Crystal	Symmetry	Case	Theory	Remark	Result	expt.
LaMnSi	P4/nmm	neutral Mn vacancy, 24-atom cell	PBE	-	near-Fermi-level density of states (DOS, window half-width ≈ 0.4 eV) 0.912 states/eV per atom; spin polarization ratio near the Fermi energy -30.10 %; total spin moment per cell 12.56 μ_B; maximum spin magnetic moment on a single atom 2.312 μ_B	-
Ge₄ScTa(110) surface	No. 22	8.8 Å thick	WC	-	near-Fermi-level density of states (DOS, window half-width ≈ 0.2 eV) 0.552 states/eV per atom	-
fcc iridium	No. 225	neutral N in an interstitial position (Nᵢ), 27-atom cell, μi = μi(pure element)	r2SCAN	doubtful: it includes the strain energy of another functional's geometry	E_form 3.4 eV	-
barium monoselenide (BaSe)	No. 139	neutral Se monovacancy (VSe), biaxial ε∥ = -0.75% on (001), 32 atoms/cell	HSE03	doubtful	total spin moment per cell 2 μ_B	-
diindium trisulfide (In₂S₃)	No. 167	-	PBEsol	-	unit cell dimension a 6.566 Å; unit cell dimension c 17.58 Å; mass density 4.946 g/cm³; ⟨dNN⟩ 2.554 Å; shortest nearest-neighbor distance 2.554 Å	a = 6.561, c = 17.57 Å (diffraction); In2S3 (β, I41/amd): density 4.613 g/cm³ (single crystal)
ordered Sn₀.₂Si₀.₃Ge₀.₅	No. 44	-	AM05	-	theoretical energy separation between the highest filled and lowest empty states 0.157 eV	-
LiO4I	I41/a	-	PBEsol+D3	doubtful: it relaxed to a cell whose proportions differ from the given one's by over 8%	C13 26.81 GPa; C33 56.91 GPa; C44 6.66 GPa; Poisson's ratio (Voigt–Reuss–Hill average) 0.386	-
RbO3Br	R3m	(11-20) surface, 6.1 Å film	MACE-MPA-0 (machine-learned potential)	-	γ_surf 0.2 J/m2	-
ordered W₀.₅Mo₀.₅S₀.₅Te₁.₅	No. 12	-	rVV10	-	direction-averaged hole mass mh (harmonic mean) 1.549 m₀	-
joegoldsteinite (manganese thiochromite)	-	-	PBE	not the ground state	maximum spin magnetic moment on a single atom 4.080 μ_B	ordered moment 4.7 μB (powder, for Mn, 4.2 K, neutron diffraction)
TiSiGe	C2/m	-	PBEsol	-	shortest nearest-neighbor distance 2.413 Å	-
Ag₂CoCu	No. 8	-	vdW-DF	-	near-Fermi-level density of states (DOS, window half-width ≈ 0.4 eV) 0.920 states/eV per atom; spin polarization ratio near the Fermi energy -66.94 %; maximum spin magnetic moment on a single atom 1.659 μ_B	-
ordered RuTa₀.₅Nb₀.₅O₄	No. 71	-	MACE-MPA-0 (machine-learned potential)	-	arithmetic mean of the Voigt and Reuss shear moduli 60.87 GPa; Young's modulus (Voigt–Reuss–Hill average) 165.9 GPa; maximum phonon frequency at Γ (simulation cell) 632.2 1/cm; ΔH_mix relative to RuNbO₄ (Cmmm) and RuTaO₄ (Cmmm) -0.729 meV/atom	-
Hf₂S₆Zr	No. 12	-	PBE	doubtful	electron band mass 0.59 m₀	-
ordered Si₀.₅Ge₀.₅	No. 187	-	r2SCAN	-	unit cell dimension a 3.907 Å; unit cell dimension c 6.454 Å; mass density 3.921 g/cm³; ⟨dNN⟩ 2.382 Å; mean nearest-neighbour (NN) distance of germanium for a coordination number of 4 2.414 Å	-
PSnSr	No. 129	-	SCAN	doubtful: the average over energy may be far from the value at the Fermi level itself, and can even change the other way	near-Fermi-level density of states (DOS, window half-width ≈ 0.4 eV) 0.253 states/eV per atom	-
ZrTiNb	P-6m2	-	optB88-vdW	doubtful: it includes the strain energy of another functional's geometry	ΔH_mix relative to ZrTi₂ (P6̄m2) and ZrNb₂ (P6̄m2) 27.36 meV/atom	-
Si₄TiW	No. 22	Ti-site Hf (HfTi), sublattice concentration 1/6	PBE	doubtful: it includes the strain energy of another functional's geometry	substitutional energy 0.5 eV	-
aluminum orthotantalate (AlTaO₄)	No. 15	(010) slab, 10.0 Å thick	HSE06@PBE	-	electron affinity χ 3.1 eV	-
ordered Zr₀.₅Ti₀.₅N	No. 6	Ti-site Hf (HfTi) (site 1 of 3), sublattice concentration 1/6	PBEsol	-	near-Fermi-level density of states (DOS, window half-width ≈ 0.4 eV) 0.395 states/eV per atom	-
Al₅Nb(101̄0) surface	No. 182	8.7 Å thick	r2SCAN	-	work function 3.9 eV	-
ZnSiN2	P3m1	(11-20) surface, 7.7 Å film	RPBE	doubtful: it includes the strain energy of another functional's geometry	γ_surf 0.9 J/m2	-
ordered Ga₀.₇₅Al₀.₂₅N	No. 6	Al-site Ge (GeAl), sublattice concentration 1/4	PBEsol	-	unit cell dimension a 5.186 Å; cell length b 3.176 Å; unit cell dimension c 5.501 Å; average of the 4 shortest interatomic distances from the doping site 1.907 Å; volume change per atom 1.697 %	-
mercury(II) sulfide (HgS)	No. 186	-	PBE	-	unit cell dimension a 4.238 Å; unit cell dimension c 20.76 Å	-
dicesium oxide (Cs₂O)	No. 166	(112̄0) slab, 6.4 Å thick	SevenNet-l3i5 (machine-learned potential)	-	γ_surf 0.2 J/m2	-
ordered Hg₀.₅Zn₀.₅Se	No. 156	-	PBEsol	-	theoretical energy band gap 0.0 eV	-
MgZn4Se5	Cm	-	PBE0@PBE	-	theoretical energy band gap 3.2 eV	-
AlGa₂In₃N₆	No. 8	-	PBEsol	-	B0 157 GPa	-
GeSi2	P-1	-	HSE06	-	theoretical energy band gap 1.1 eV	-
GePdPtSi(010) surface	No. 11	3.6 Å thick	PBEsol	-	γ_surf 1.2 J/m2	-
ordered Ga₀.₅Al₀.₅N	No. 160	-	HSE06@PBE	-	theoretical direct band gap 4.028 eV	-
O₅TaV(010) surface	No. 11	9.3 Å thick	PBEsol	-	γ_surf 0.7 J/m2	-